Calculated properties

crystal & symmetry & observed & functional & V/N [Å3/atom] \\
\hline
Mg$_2$CaN$_2$ & P$\bar{3}$m1 & - & r2SCAN & 13.0 \\
MgCa$_2$Li$_4$Ge$_2$N$_6$ & C2/m & - & r2SCAN & 11.2 \\
TiCs$_2$Se$_4$ & C2/m & - & r²SCAN+rVV10 & 36.1 \\
VNbB$_3$ & Cmcm & - & r2SCAN & 9.2 \\
Ruddlesden–Popper Ti$_2$Dy$_2$O$_5$S$_2$ & - & - & r²SCAN+rVV10 & 14.7 \\
Cr$_3$ScMg$_2$S$_8$ & R$\bar{3}$m & - & r²SCAN+rVV10 & 19.3 \\
CsSb$_2$S$_4$ & P$\bar{1}$ & - & HSE06+D3 & 26.4 \\
IrSbTe & P2$_1$3 & - & r²SCAN+D4 & 22.1 \\
Y$_3$Te$_2$S & P$\bar{3}$m1 & - & vdW-DF-cx & 25.7 \\
AlHf$_4$C$_3$ & P6$_3$/mmc & - & r2SCAN & 14.6 \\
chalcopyrite SnMgAs$_2$ & - & - & r²SCAN+rVV10 & 27.3 \\
V$_2$ScO$_6$ & Cm & - & r²SCAN+U & 10.8 \\
Tl2BeCl4 & Pnma & - & r²SCAN+rVV10 & 25.5 \\
perovskite CrTlO$_3$ & - & - & r²SCAN+U+rVV10 & 11.0 \\
Pd5Zn2P & Pbam & - & r2SCAN & 14.3 \\
alpha-NbBiO$_4$ & - & volume = 13.83 Å³/atom (diffraction) & HSE06+D3 & 13.5 \\
CdHgO$_2$ & C2/m & volume = 15.04 Å³/atom (diffraction) & r2SCAN & 16.1 \\
MnSrF$_6$ & R$\bar{3}$ & - & r²SCAN+U & 14.5 \\
ScInSn & Cmcm & - & r2SCAN & 23.2 \\
Ir$_2$La$_3$O & C2/c & - & r2SCAN & 23.8 \\
AlLuO$_3$ perovskite & - & - & HSE06 & 9.9 \\
InAsF6 & R-3 & - & r²SCAN+rVV10 & 14.4 \\
YVO$_8$Se$_2$ & P2$_1$/c & YVO8Se2 (Aem2): volume = 12.89 Å³/atom (298 K, diffraction) & HSE06 & 16.6 \\
Li2Fe3F8 & C2/m & - & HSE06 & 12.1 \\
WZnAl2 & I4/mmm & - & r2SCAN & 14.6 \\
Al$_4$Dy$_3$ & Immm & - & r2SCAN & 22.7 \\
CoNbTa & Fmmm & - & r2SCAN & 15.3 \\
BaGaBO$_3$F$_2$ & P$\bar{6}$2c & BaGaBO3F2 (P63/m): volume = 12.54 Å³/atom (diffraction) & r2SCAN & 12.4 \\
RuY$_3$I$_3$ & P2$_1$/m & - & r2SCAN & 32.6 \\
HfZr7 & Immm & - & r2SCAN & 23.1 \\
InHf$_4$C$_2$ & Cmcm & - & r2SCAN & 16.6 \\
VCrO$_4$-III & - & volume = 11.38 Å³/atom (diffraction) & r²SCAN+U & 11.5 \\